crystal & symmetry & case & functional & remark & static relative permittivity & lab value \\
\hline
niobia & C2/m & - & PBEsol & - & 30 & Nb2O5 (amorphous): static permittivity = 41.4 (ac value) \\
wurtzite carborundum & - & +1.5% shear, axes [1$\bar{1}$00] and [11$\bar{2}$0] & r²SCAN & - & 10 & unstrained SiC (6H, P63mc): static permittivity = 10 (300 K) \\
NaLiCdO$_{2}$ (sodium lithium cadmium oxide) & P3m1 & ε$_{biax}$ = +3% in the (11$\bar{2}$0) plane & PBEsol & doubtful & 12 & - \\
NaGaS$_{2}$ (sodium gallium sulfide) & I$\bar{4}$2d & same cell size and shape as AgGaS$_{2}$ & r²SCAN & - & 7 & - \\
F$_{6}$He$_{2}$SrTi & Fm$\bar{3}$m & - & LDA & - & 6 & - \\
ZnLiVO4 & Cmcm & P = 5 GPa & r²SCAN & - & 11 & ZnLiVO4 (R-3) at ambient pressure: static permittivity = 7.6 (microwave dielectric measurement) \\
Bi$_{2}$TaNbO$_{8}$ (bismuth tantalum niobium oxide) & P2 & - & r²SCAN & - & 55 & - \\
barium silicofluoride & Fm$\bar{3}$m & +4.5% biaxial strain parallel to (001), zero out-of-plane strain & PBEsol & - & 7 & - \\